Relaxed structures from a DFT study of Li on Nb's site in Nb2O5 (C2/c)

They can include metastable forms and reference structures, such as a clean host or a free molecule. Learned potentials proposed many of the starting structures, and made any amorphous part.

A periodic cell (LiNb19O50, charge -4), relaxed in r2SCAN with forces of up to 0.33 eV/Å left:
70
Lattice="6.3972 -7.3394 0.0298 -7.8231 -2.4465 5.3619 -4.9713 -7.3394 -5.4214" pbc="T T T"
Nb -0.539 -13.561 -4.078
Nb -3.541 -11.125 -4.025
O -5.356 -7 -4.048
Li -3.556 -6.147 -4.013
O -1.72 -15.056 -3.392
O -1.735 -10.149 -3.429
O 2.104 -11.895 -2.9
O -4.269 -9.51 -2.904
O -0.659 -12.535 -2.503
O -7.076 -10.057 -2.546
O -0.697 -7.614 -2.501
O -3.22 -11.85 -2.061
O 3.161 -9.396 -2.012
O -3.22 -6.985 -1.92
O -6.05 -12.628 -1.4
Nb -1.473 -11.079 -1.4
Nb 2.088 -10.984 -1.406
O 0.312 -10.24 -1.383
Nb -7.808 -8.5 -1.399
Nb -4.225 -8.507 -1.391
Nb -1.503 -6.066 -1.393
O -6.031 -7.785 -1.343
Nb 2.117 -6.049 -1.321
O 0.347 -5.364 -1.339
Nb -4.37 -13.634 -1.226
O -8.807 -11.899 -0.779
O -2.399 -14.29 -0.692
O -2.451 -9.424 -0.7
O 3.957 -6.97 -0.675
O -2.462 -4.507 -0.699
O -4.992 -15.012 -0.32
O -4.969 -10.038 -0.191
O 1.446 -7.648 -0.215
O -4.978 -5.153 -0.193
O 1.426 -2.732 -0.14
O -7.801 -14.405 0.144
O -7.778 -9.483 0.134
O -1.403 -11.929 0.202
O -1.412 -7.039 0.175
O -1.43 -2.167 0.161
O -10.259 -10.229 0.562
O -3.954 -12.586 0.671
O -3.957 -7.672 0.708
O 2.415 -5.269 0.66
O -3.941 -2.785 0.722
O -6.775 -11.746 1.255
Nb -8.642 -10.995 1.298
Nb -5.024 -11.049 1.326
Nb -2.14 -8.613 1.296
O -6.757 -6.873 1.333
Nb -8.585 -6.189 1.324
O -0.386 -4.423 1.311
Nb -2.177 -3.697 1.336
O -0.348 -9.315 1.352
Nb 1.439 -8.546 1.382
Nb -5 -6.12 1.36
O -3.163 -10.129 1.988
O -9.473 -7.666 2.024
O -3.145 -5.256 1.99
O -5.688 -9.506 2.497
O 0.744 -7.03 2.465
O -5.646 -4.632 2.561
O -2.127 -7.606 2.836
O -8.527 -5.142 2.84
O -4.652 -6.991 3.369
O -4.647 -2.084 3.377
Nb -2.872 -10.972 4.016
O -1.089 -10.231 4
Nb -2.821 -6.07 4.031
Nb -5.707 -3.577 4.131

A periodic cell (LiNb19O50, charge -2), relaxed in r2SCAN with forces of up to 0.71 eV/Å left:
70
Lattice="6.3972 -7.3394 0.0298 -7.8231 -2.4465 5.3619 -4.9713 -7.3394 -5.4214" pbc="T T T"
Nb -0.594 -13.579 -4.088
Nb -3.555 -11.068 -4.084
O -5.429 -7.051 -4.065
Li -3.683 -6.321 -3.868
O -1.763 -15.069 -3.399
O -1.755 -10.133 -3.395
O 2.045 -11.967 -2.876
O -4.262 -9.515 -2.901
O -0.763 -7.514 -2.568
O -0.701 -12.491 -2.518
O -7.066 -10.074 -2.524
O -3.263 -11.878 -2.035
O 3.148 -9.434 -2.028
O -3.203 -6.975 -1.904
Nb -1.352 -10.963 -1.481
Nb 2.151 -11.046 -1.403
O 0.365 -10.193 -1.358
Nb -7.779 -8.461 -1.433
Nb -4.214 -8.534 -1.372
O -6.002 -7.776 -1.358
O 0.284 -5.364 -1.424
Nb -4.176 -13.429 -1.301
O -6.006 -12.796 -1.304
Nb 2.069 -6.043 -1.309
Nb -1.5 -6.183 -1.238
O -2.246 -14.155 -0.848
O -8.821 -11.906 -0.774
O -2.428 -9.418 -0.7
O 3.915 -7.006 -0.662
O -2.447 -4.552 -0.719
O -5.003 -9.996 -0.175
O 1.394 -7.614 -0.159
O -4.974 -5.175 -0.177
O 1.391 -2.765 -0.207
O -7.832 -9.44 0.123
O -4.39 -14.888 0.195
O -7.81 -14.439 0.156
O -1.367 -11.849 0.191
O -1.447 -2.206 0.174
O -1.33 -7.049 0.308
O -10.335 -10.279 0.549
O -3.901 -12.428 0.621
O -3.912 -7.688 0.722
O 2.384 -5.261 0.671
O -3.947 -2.813 0.729
O -6.826 -11.745 1.246
Nb -8.669 -10.936 1.231
Nb -8.48 -5.995 1.191
Nb -5.079 -11.044 1.333
O -9.809 -7.503 1.267
O -6.764 -6.903 1.316
O -0.381 -4.44 1.342
O -0.364 -9.352 1.369
Nb -2.178 -8.677 1.372
Nb 1.422 -8.614 1.376
Nb -4.993 -6.151 1.369
Nb -2.17 -3.715 1.367
O -3.186 -10.165 2.026
O -3.134 -5.283 2.011
O -5.709 -9.52 2.529
O -5.66 -4.65 2.531
O 0.68 -7.144 2.622
O -2.139 -7.661 2.895
O -8.578 -5.237 2.856
O -4.666 -7.007 3.386
O -4.649 -2.093 3.385
Nb -2.902 -11.001 4.04
O -1.114 -10.259 3.986
Nb -2.841 -6.1 4.052
Nb -5.714 -3.572 4.079

A periodic cell (LiNb19O50), relaxed in r2SCAN with forces of up to 0.62 eV/Å left:
70
Lattice="6.3972 -7.3394 0.0298 -7.8231 -2.4465 5.3619 -4.9713 -7.3394 -5.4214" pbc="T T T"
O 1.12 -14.245 -4.383
Nb -0.755 -13.449 -4.065
Nb -3.556 -10.969 -4.113
Li -3.327 -6.205 -3.771
O -1.721 -14.997 -3.388
O -1.717 -10.144 -3.406
O 2.117 -11.944 -2.955
O -4.218 -9.454 -2.955
O -0.665 -12.502 -2.514
O -7.091 -10.044 -2.514
O -0.668 -7.6 -2.456
O -3.205 -11.807 -2.104
O 3.159 -9.44 -2.025
O -3.192 -6.973 -1.892
O -6.018 -7.724 -1.46
Nb -4.085 -13.272 -1.382
Nb 2.166 -11.121 -1.416
Nb -1.327 -10.892 -1.377
Nb -7.773 -8.504 -1.372
Nb -4.22 -8.471 -1.392
O -5.951 -12.816 -1.265
O 0.424 -10.207 -1.321
Nb -1.419 -6.076 -1.332
Nb 2.138 -6.062 -1.35
O 0.386 -5.323 -1.288
O -8.785 -11.863 -0.799
O -2.419 -9.396 -0.71
O 3.951 -6.964 -0.697
O -2.435 -4.498 -0.671
O -2.56 -14.369 -0.625
O -6.105 -16.274 -0.287
O -4.958 -10.057 -0.259
O 1.391 -2.714 -0.258
O -4.965 -5.198 -0.211
O 1.445 -7.588 -0.145
O -1.455 -11.953 0.096
O -7.838 -14.357 0.172
O -7.731 -9.443 0.166
O -1.402 -7.031 0.236
O -1.446 -2.149 0.178
O -10.229 -10.204 0.582
O -3.982 -12.636 0.676
O -3.964 -7.699 0.693
O 2.48 -5.233 0.712
O -3.932 -2.777 0.739
O -6.783 -11.734 1.234
Nb -8.63 -10.951 1.324
Nb -5.047 -11.037 1.279
Nb -2.149 -8.617 1.323
O -6.756 -6.845 1.301
O -0.362 -9.343 1.385
Nb 1.424 -8.604 1.371
Nb -4.979 -6.156 1.356
Nb -8.563 -6.133 1.373
O -0.347 -4.392 1.383
Nb -2.163 -3.699 1.361
O -3.178 -10.129 1.971
O -3.129 -5.251 2.007
O -9.447 -7.598 2.094
O -5.701 -9.519 2.483
O -5.639 -4.573 2.51
O 0.724 -7.094 2.632
O -8.384 -5 2.845
O -2.131 -7.629 2.882
O -4.651 -6.972 3.371
O -4.623 -2.045 3.383
Nb -3.025 -11.043 4.001
Nb -2.783 -6.114 4.024
Nb -5.515 -3.623 4.085
O -1.075 -10.066 4.243

A periodic cell (LiNb19O50, charge +2), relaxed in r2SCAN with forces of up to 0.23 eV/Å left:
70
Lattice="6.3972 -7.3394 0.0298 -7.8231 -2.4465 5.3619 -4.9713 -7.3394 -5.4214" pbc="T T T"
O 1.277 -13.768 -4.19
Nb -3.498 -10.851 -4.064
Nb -0.867 -13.453 -4.026
Li -3.085 -6.576 -3.731
O -1.724 -15.03 -3.367
O -1.702 -10.178 -3.385
O -4.24 -9.398 -2.965
O -0.707 -12.516 -2.489
O -7.089 -10.07 -2.496
O -0.744 -7.612 -2.491
O -3.211 -11.801 -2.02
O 3.144 -9.526 -2.021
O -3.249 -6.956 -1.861
O 0.456 -10.291 -1.414
Nb -7.804 -8.54 -1.361
O -6.047 -7.758 -1.435
Nb -4.14 -13.234 -1.283
O -6.019 -12.775 -1.273
Nb -1.371 -10.932 -1.299
Nb -4.253 -8.459 -1.333
Nb -1.437 -6.088 -1.319
Nb 2.148 -6.074 -1.344
O 0.371 -5.374 -1.3
Nb 2.213 -10.787 -0.898
O -8.798 -11.894 -0.803
O -2.561 -14.364 -0.658
O -2.438 -9.418 -0.708
O 3.945 -7.002 -0.665
O -2.437 -4.491 -0.622
O -4.954 -5.203 -0.289
O 1.403 -2.787 -0.289
O -5.141 -15.159 -0.182
O -4.958 -10.085 -0.22
O 1.435 -7.586 -0.112
O -7.876 -14.369 0.115
O -1.461 -11.965 0.172
O -7.758 -9.473 0.188
O -1.425 -7.048 0.241
O -1.445 -2.15 0.216
O -10.229 -10.329 0.531
O -6.073 -14.972 0.685
O -4.004 -12.661 0.692
O -3.978 -7.713 0.71
O 2.508 -5.204 0.724
O -3.993 -2.751 0.781
O -6.761 -11.808 1.269
Nb -8.562 -11.011 1.31
Nb -5.038 -11.034 1.336
O -0.389 -9.348 1.317
O -6.78 -6.893 1.285
Nb -5.052 -6.114 1.33
Nb -2.213 -8.6 1.351
Nb -8.61 -6.232 1.386
Nb -1.975 -3.706 1.379
Nb 1.269 -8.439 1.493
O -0.255 -4.45 1.46
O -3.199 -10.168 2.027
O -3.088 -5.252 1.967
O -9.602 -7.65 2.093
O -5.739 -9.546 2.507
O -5.607 -4.613 2.484
O 0.658 -7.018 2.627
O -2.1 -7.67 2.91
O -8.513 -5.149 2.863
O -4.647 -6.999 3.328
O -4.662 -2.044 3.376
Nb -2.856 -6 3.876
Nb -2.836 -10.966 4.012
O -1.079 -10.232 4.061
Nb -5.675 -3.568 4.068

A periodic cell (LiNb19O50, charge -3, atomic moments summing to 0.8 μB), relaxed in r2SCAN with forces of up to 0.43 eV/Å left:
70
Lattice="6.3972 -7.3394 0.0298 -7.8231 -2.4465 5.3619 -4.9713 -7.3394 -5.4214" pbc="T T T"
Nb -0.581 -13.573 -4.12
Nb -3.535 -11.088 -4.089
O -5.383 -6.97 -3.982
Li -3.56 -6.17 -3.976
O -1.725 -15.049 -3.407
O -1.736 -10.141 -3.425
O 2.073 -11.925 -2.906
O -4.247 -9.588 -2.844
O -7.068 -10.048 -2.55
O -0.797 -12.528 -2.502
O -0.691 -7.617 -2.501
O -3.134 -11.904 -2.08
O 3.169 -9.415 -2.029
O -3.219 -7.001 -1.932
O -6.033 -12.637 -1.382
Nb 2.142 -11.017 -1.412
O 0.36 -10.234 -1.37
Nb -7.812 -8.507 -1.404
Nb -4.252 -8.484 -1.376
O -6.04 -7.765 -1.358
Nb -1.482 -6.081 -1.398
Nb -1.411 -10.962 -1.333
Nb 2.117 -6.049 -1.34
O 0.347 -5.355 -1.349
Nb -4.392 -13.708 -1.189
O -8.816 -11.885 -0.781
O -2.41 -14.302 -0.68
O -2.45 -9.42 -0.694
O 3.957 -6.973 -0.674
O -2.455 -4.513 -0.7
O -5.03 -15.083 -0.316
O -4.969 -10.031 -0.187
O 1.437 -7.633 -0.223
O -4.974 -5.158 -0.195
O 1.408 -2.717 -0.18
O -7.777 -9.479 0.13
O -7.813 -14.396 0.155
O -1.391 -11.917 0.205
O -1.421 -7.04 0.177
O -1.423 -2.165 0.156
O -3.953 -12.598 0.65
O -10.267 -10.231 0.556
O 2.411 -5.257 0.642
O -3.955 -7.676 0.698
O -3.935 -2.779 0.72
O -6.781 -11.749 1.247
Nb -5.028 -11.06 1.318
Nb -8.644 -10.994 1.29
O -0.361 -9.304 1.344
Nb -2.156 -8.587 1.332
O -6.748 -6.876 1.335
Nb -8.574 -6.2 1.319
O -0.372 -4.418 1.313
Nb -2.165 -3.696 1.336
Nb 1.429 -8.554 1.358
Nb -4.998 -6.104 1.371
O -3.166 -10.125 1.985
O -9.482 -7.659 2.028
O -3.136 -5.254 1.995
O -5.686 -9.517 2.491
O 0.761 -7.037 2.481
O -5.646 -4.617 2.555
O -8.517 -5.137 2.829
O -2.117 -7.6 2.868
O -4.643 -6.989 3.365
O -4.64 -2.071 3.365
Nb -2.866 -10.986 4
O -1.096 -10.218 4.004
Nb -2.82 -6.049 4.044
Nb -5.704 -3.538 4.114

A periodic cell (LiNb19O50, charge -1, atomic moments summing to 0.8 μB), relaxed in r2SCAN with forces of up to 1.24 eV/Å left:
70
Lattice="6.3972 -7.3394 0.0298 -7.8231 -2.4465 5.3619 -4.9713 -7.3394 -5.4214" pbc="T T T"
O 1.159 -13.976 -4.33
Nb -0.828 -13.416 -4.063
Nb -3.567 -10.949 -4.093
Li -3.274 -6.243 -3.733
O -1.706 -15.019 -3.399
O -1.726 -10.16 -3.395
O 2.161 -11.918 -2.922
O -4.235 -9.443 -2.943
O -0.699 -12.508 -2.495
O -7.081 -10.057 -2.519
O -0.688 -7.634 -2.482
O -3.226 -11.81 -2.082
O 3.182 -9.409 -2.033
O -3.202 -6.986 -1.879
Nb -4.118 -13.287 -1.392
Nb 2.211 -11.045 -1.415
Nb -7.784 -8.534 -1.389
Nb -4.229 -8.475 -1.356
O -6.029 -7.742 -1.442
Nb 2.15 -6.086 -1.371
O -5.969 -12.829 -1.27
Nb -1.332 -10.897 -1.348
O 0.419 -10.219 -1.319
Nb -1.413 -6.09 -1.345
O 0.388 -5.349 -1.304
O -8.782 -11.857 -0.811
O -2.571 -14.392 -0.663
O -2.426 -9.407 -0.713
O 3.952 -6.961 -0.693
O -2.406 -4.501 -0.68
O 1.42 -2.746 -0.257
O -4.942 -10.074 -0.226
O 1.452 -7.603 -0.165
O -4.938 -5.173 -0.211
O -5.894 -15.75 0.129
O -1.459 -11.969 0.116
O -7.946 -14.31 0.192
O -7.749 -9.458 0.16
O -1.395 -7.043 0.224
O -1.404 -2.131 0.184
O -10.247 -10.253 0.549
O -3.994 -12.681 0.655
O -3.951 -7.701 0.7
O 2.425 -5.247 0.73
O -3.918 -2.777 0.733
O -6.777 -11.75 1.239
Nb -5.022 -11.081 1.309
Nb -8.629 -10.988 1.294
O -0.36 -9.335 1.328
Nb -2.164 -8.597 1.349
O -6.744 -6.872 1.277
Nb -8.574 -6.209 1.341
Nb -2.152 -3.7 1.342
Nb 1.413 -8.612 1.359
Nb -4.991 -6.117 1.351
O -0.345 -4.406 1.387
O -3.174 -10.145 1.966
O -3.102 -5.257 1.99
O -9.437 -7.695 2.056
O -5.713 -9.523 2.462
O -5.62 -4.61 2.509
O 0.729 -7.095 2.598
O -8.519 -5.145 2.829
O -2.13 -7.639 2.898
O -4.646 -6.99 3.363
O -4.634 -2.052 3.362
Nb -2.874 -10.976 4.009
O -1.071 -10.264 3.957
Nb -2.839 -6.072 4.042
Nb -5.665 -3.556 4.064

A periodic cell (LiNb19O50, charge +1, atomic moments summing to 0.9 μB), relaxed in r2SCAN with forces of up to 0.46 eV/Å left:
70
Lattice="6.3972 -7.3394 0.0298 -7.8231 -2.4465 5.3619 -4.9713 -7.3394 -5.4214" pbc="T T T"
O 1.295 -13.722 -4.152
Nb -0.81 -13.434 -4.053
Nb -3.489 -10.921 -4.083
Li -3.1 -6.576 -3.738
O -1.708 -15.02 -3.395
O -1.715 -10.176 -3.4
O -4.239 -9.428 -2.96
O -0.726 -12.509 -2.499
O -7.089 -10.057 -2.498
O -0.741 -7.616 -2.503
O -3.222 -11.794 -2.001
O 3.138 -9.527 -2.029
O -3.242 -6.968 -1.867
O 0.449 -10.3 -1.429
Nb -7.804 -8.513 -1.369
Nb -4.25 -8.483 -1.357
O -6.037 -7.756 -1.442
Nb -4.175 -13.233 -1.275
O -6.017 -12.776 -1.286
Nb -1.384 -10.937 -1.307
Nb -1.45 -6.097 -1.327
Nb 2.138 -6.077 -1.333
O 0.362 -5.377 -1.302
Nb 2.21 -10.783 -0.901
O -8.794 -11.846 -0.829
O -2.525 -14.335 -0.664
O -2.433 -9.413 -0.706
O 3.943 -6.999 -0.671
O -2.447 -4.5 -0.639
O -4.955 -5.198 -0.297
O 1.42 -2.79 -0.278
O -5.005 -15.184 -0.167
O -4.956 -10.077 -0.212
O 1.426 -7.63 -0.149
O -8.028 -14.334 0.115
O -1.451 -11.947 0.179
O -7.765 -9.46 0.177
O -1.42 -7.05 0.235
O -1.462 -2.167 0.205
O -10.236 -10.332 0.539
O -3.995 -12.652 0.692
O -3.975 -7.708 0.71
O -5.894 -14.949 0.773
O 2.42 -5.274 0.752
O -4 -2.759 0.779
O -6.764 -11.806 1.253
Nb -8.575 -11.014 1.294
Nb -5.042 -11.035 1.342
O -0.379 -9.326 1.34
O -6.769 -6.881 1.287
Nb -5.027 -6.109 1.329
Nb -2.209 -8.599 1.357
Nb -8.601 -6.232 1.38
Nb -2.009 -3.733 1.403
Nb 1.288 -8.419 1.491
O -0.276 -4.444 1.455
O -3.195 -10.166 2.027
O -3.114 -5.248 1.963
O -9.578 -7.658 2.086
O -5.74 -9.551 2.511
O -5.624 -4.608 2.483
O 0.667 -7.008 2.617
O -2.123 -7.655 2.907
O -8.516 -5.146 2.858
O -4.678 -6.996 3.321
O -4.661 -2.029 3.374
Nb -2.834 -10.973 4.021
Nb -2.892 -6.058 3.98
O -1.079 -10.244 4.075
Nb -5.658 -3.561 4.061

A periodic cell (LiNb19O50, charge +2), relaxed in r2SCAN with forces of up to 0.38 eV/Å left:
70
Lattice="6.3972 -7.3394 0.0298 -7.8231 -2.4465 5.3619 -4.9713 -7.3394 -5.4214" pbc="T T T"
Nb -0.648 -13.501 -4.113
Nb -3.493 -10.963 -4.129
O -5.482 -6.946 -4.075
Li -3.906 -7.72 -3.805
O -1.731 -10.11 -3.411
O -1.797 -14.991 -3.329
O -4.252 -9.408 -2.926
O -0.778 -7.547 -2.578
O -0.707 -12.45 -2.492
O -7.087 -10.025 -2.489
O -3.235 -11.747 -2.04
O 3.132 -9.513 -2.023
O -3.272 -7.014 -1.897
Nb -1.279 -10.87 -1.537
O 0.478 -10.178 -1.441
Nb -7.789 -8.422 -1.413
O 0.247 -5.364 -1.432
Nb -4.193 -13.134 -1.279
O -6.037 -12.702 -1.32
Nb -4.247 -8.581 -1.266
O -6.025 -7.761 -1.318
Nb -1.565 -6.191 -1.291
Nb 2.02 -5.989 -1.315
Nb 2.221 -10.776 -0.864
O -8.839 -11.884 -0.819
O -2.494 -14.244 -0.675
O -2.403 -9.409 -0.697
O 3.893 -6.991 -0.661
O -2.483 -4.522 -0.694
O -4.975 -5.173 -0.286
O 1.365 -2.697 -0.252
O -4.966 -10.109 -0.172
O 1.376 -7.557 -0.136
O -4.896 -14.943 0.133
O -7.785 -9.425 0.148
O -7.814 -14.373 0.162
O -1.372 -11.778 0.176
O -1.496 -2.213 0.186
O -1.395 -7.046 0.267
O -10.269 -10.285 0.499
O 2.375 -5.195 0.631
O -3.972 -12.568 0.678
O -3.947 -7.718 0.733
O -4.007 -2.725 0.796
Nb -8.561 -10.916 1.193
O -10.891 -8.11 1.189
Nb -8.41 -5.865 1.174
O -6.795 -11.823 1.265
O -6.769 -6.86 1.281
Nb -4.969 -6.143 1.316
Nb -5.106 -11.016 1.435
O -0.346 -9.322 1.401
Nb -2.161 -8.685 1.375
O -0.294 -4.435 1.437
Nb -2.022 -3.715 1.434
Nb 1.312 -8.325 1.52
O -9.797 -7.556 1.815
O -3.14 -5.238 1.958
O -3.183 -10.184 2.055
O -5.664 -4.613 2.431
O -5.747 -9.529 2.53
O 0.601 -6.987 2.677
O -2.146 -7.638 2.881
O -8.565 -5.18 2.852
O -4.691 -6.973 3.342
O -4.677 -2.015 3.401
Nb -2.868 -6.105 4.011
Nb -5.671 -3.57 3.969
Nb -2.859 -10.935 4.066
O -1.093 -10.234 4.055

A periodic cell (LiNb47O120, charge -4), relaxed in r2SCAN:
168
Lattice="-12.7944 0 -0.0595 -3.5454 7.3394 -10.813 -3.5454 -7.3394 -10.813" pbc="T T T"
O -7.506 0.346 -20.242
O -10.275 -0.376 -19.61
O -12.811 0.266 -19.104
O -15.62 -0.306 -18.745
O -11.766 -2.096 -18.266
O -18.152 0.338 -18.191
Nb -16.409 1.259 -17.663
Nb -6.384 -1.153 -17.616
Nb -9.969 -1.137 -17.624
O -8.183 -0.45 -17.566
Nb -12.821 1.259 -17.56
O -14.588 1.972 -17.566
O -17.379 -2.097 -16.974
O -17.38 2.82 -16.953
O -10.971 0.375 -16.931
O -7.095 -2.728 -16.43
O -13.47 -0.284 -16.385
O -7.101 2.152 -16.411
O -9.972 -2.176 -16.098
O -16.362 0.283 -16.077
O -9.943 2.723 -16.032
O -12.472 -2.842 -15.584
O -6.098 -0.382 -15.52
O -12.475 2.108 -15.534
O -8.856 -4.448 -14.918
Nb -10.635 -3.707 -14.919
Nb -7.074 -3.698 -14.895
O -15.293 -2.009 -14.945
Nb -13.493 -1.335 -14.855
Nb -17.059 -1.239 -14.946
O -8.891 0.459 -14.887
Nb -10.694 1.191 -14.882
Nb -7.112 1.167 -14.878
O -15.291 2.907 -14.887
Nb -17.086 3.624 -14.918
Nb -13.524 3.675 -14.854
O -11.688 -0.354 -14.27
O -5.287 -2.806 -14.223
O -5.293 2.069 -14.209
O -11.652 4.503 -14.236
O -14.153 -4.609 -13.812
O -7.819 -2.182 -13.725
O -14.234 0.265 -13.737
O -7.804 2.728 -13.712
O -14.15 5.158 -13.679
O -17.048 -5.162 -13.416
O -10.618 -2.747 -13.377
O -17.063 -0.289 -13.386
O -17.065 4.6 -13.373
O -10.645 2.146 -13.33
O -6.776 -4.537 -12.852
O -13.145 -2.066 -12.908
O -6.802 0.353 -12.829
O -13.169 2.78 -12.846
O -6.787 5.262 -12.824
Nb -11.354 -6.075 -12.215
Nb -7.797 -6.058 -12.173
O -9.577 -5.332 -12.229
Nb -4.974 -3.602 -12.172
O -16.007 -2.874 -12.224
Nb -11.48 -1.26 -12.201
Nb -7.881 -1.188 -12.187
O -9.627 -0.483 -12.237
Nb -14.206 1.247 -12.208
Nb -4.996 1.245 -12.169
O -16.002 1.966 -12.209
Nb -11.366 3.698 -12.18
Nb -7.799 3.715 -12.175
O -9.576 4.431 -12.186
Nb -4.978 6.157 -12.166
Nb -14.33 -3.899 -12.058
Nb -14.199 6.242 -12.124
O -12.359 5.219 -11.583
O -12.351 -4.534 -11.537
O -6.006 -2.083 -11.513
O -12.409 0.361 -11.532
O -6.006 2.797 -11.519
O -14.949 -5.289 -11.178
O -14.935 4.581 -11.076
O -8.53 -2.713 -11.005
O -14.918 -0.293 -11.036
O -8.527 2.154 -11.029
O -8.521 7.068 -11.029
O -11.319 -7.045 -10.676
O -4.982 -4.614 -10.65
O -11.358 -2.162 -10.645
O -4.981 0.27 -10.631
O -11.36 2.714 -10.637
O -4.972 5.152 -10.644
O -13.806 6.863 -10.254
O -7.552 -5.247 -10.181
O -13.902 -2.842 -10.184
O -7.506 -0.366 -10.15
O -13.895 2.073 -10.16
O -7.5 4.529 -10.14
Nb -5.544 -6.218 -9.496
O -10.304 -4.45 -9.49
Nb -12.119 -3.78 -9.484
Nb -8.518 -3.757 -9.486
O -3.917 -1.996 -9.47
Nb -14.914 -1.302 -9.511
Nb -5.711 -1.293 -9.486
O -10.302 0.442 -9.492
Nb -12.093 1.167 -9.505
Nb -8.524 1.173 -9.489
O -3.918 2.896 -9.473
Nb -14.924 3.629 -9.532
Nb -5.704 3.632 -9.469
O -10.31 5.375 -9.539
Nb -12.169 6.124 -9.513
Nb -8.552 6.093 -9.483
Li -14.939 -6.184 -9.449
O -13.116 -0.373 -8.86
O -13.018 -5.253 -8.781
O -6.726 -2.814 -8.825
O -6.717 2.075 -8.834
O -13.105 4.502 -8.849
O -9.236 2.73 -8.355
O -2.874 -4.578 -8.341
O -9.246 -2.168 -8.315
O -2.843 0.267 -8.31
O -2.83 5.156 -8.319
O -12.083 -2.718 -7.971
O -5.696 -0.287 -7.96
O -12.088 2.144 -7.963
O -5.686 -5.173 -7.916
O -5.678 4.604 -7.937
O -14.6 -2.08 -7.497
O -8.207 0.36 -7.456
O -14.608 2.792 -7.475
O -8.248 -4.542 -7.443
Nb -6.367 -3.701 -6.803
Nb -2.834 -3.688 -6.838
O -4.632 -2.899 -6.76
Nb -12.789 -1.217 -6.815
Nb -9.208 -1.207 -6.779
O -11.013 -0.476 -6.791
Nb -2.826 1.244 -6.771
Nb -6.402 1.251 -6.787
O -4.614 1.975 -6.791
Nb -12.812 3.715 -6.824
Nb -9.233 3.704 -6.806
O -11.018 4.426 -6.813
O -13.823 0.347 -6.165
O -7.422 2.796 -6.157
O -7.436 -2.106 -6.131
O -9.941 2.137 -5.689
O -9.972 -2.716 -5.602
O -3.552 -0.282 -5.608
O -12.796 -2.175 -5.26
O -6.379 0.269 -5.257
O -12.795 2.715 -5.293
O -2.524 -2.796 -4.657
O -8.905 -0.356 -4.735
O -2.519 2.079 -4.732
O -5.337 -1.99 -4.074
Nb -7.146 -1.281 -4.097
Nb -3.561 -1.272 -4.069
O -11.726 0.449 -4.119
Nb -13.513 1.171 -4.123
Nb -9.957 1.236 -4.095
O -8.099 2.076 -3.463
O -1.738 -0.363 -3.391
O -4.245 0.271 -2.891
O -7.099 -0.294 -2.558
O -9.609 0.371 -2.069
O -12.453 -0.458 -1.455
O -2.448 0.361 -0.69
